Within hybrid DFT (HSE06), elpasolite Rb2NaAlF6 is found to have a calculated smallest direct gap of 9.337 eV.
Within DFT (r2SCAN), Pb2TiSnO6 [I4mm] (ε_biax = -1.5% in the (001) plane) is found to have a calculated smallest direct gap of 3.012 eV.
Within DFT (PBEsol), Hf2SnGeO8 [Immm] (under 10 GPa) is found to have a calculated smallest direct gap of 2.231 eV.
Within AM05, HfTiO4 (hafnium titanate) [I4_1/a] (lattice fixed to that of HfZrO4) is found to have a calculated smallest direct gap of 3.156 eV.
O1-nickel dioxide (ε_biax = +0.75% in the (0001) plane) was studied in hybrid DFT (HSE06), where its calculated smallest direct gap equals 2.457 eV.
SiWO5 [I4mm] was studied in DFT (r2SCAN), where its calculated smallest direct gap equals 2.062 eV.
Experimentally, unstrained CuAlSe2 (I-42d) has a band gap of 2.67 eV (295 K). chalcopyrite copper aluminum diselenide [I-42d] (ε_biax = +3% in the (001) plane) was studied in hybrid DFT (HSE06), where its calculated smallest direct gap equals 2.128 eV.
HfZrO4 (HZO) [P-4m2] (ε_biax = -1.2% in the (001) plane) was studied in HSE06@PBE, where its calculated smallest direct gap equals 6.494 eV.
Within HSE06@PBE, Na2TaNbO6 [P4/mmm] (under 12 GPa) is found to have a calculated smallest direct gap of 4.048 eV.
SnGeSiN4 [Pm] (uniaxial [100] strain of -1%) was studied in HSE06@PBE, where its calculated smallest direct gap equals 3.006 eV.
In2PAs [P-4m2] (ε_biax = +0.8% in the (110) plane) was studied in SCAN, where its calculated smallest direct gap equals 0.364 eV.
A two-dimensional (2D) nanosheet of CaCdCl4 (uniaxial strain εyy = +1.5%, y in-plane and ⊥ shortest lattice vector) was studied in DFT (PBE), where its calculated smallest direct gap equals 4.081 eV.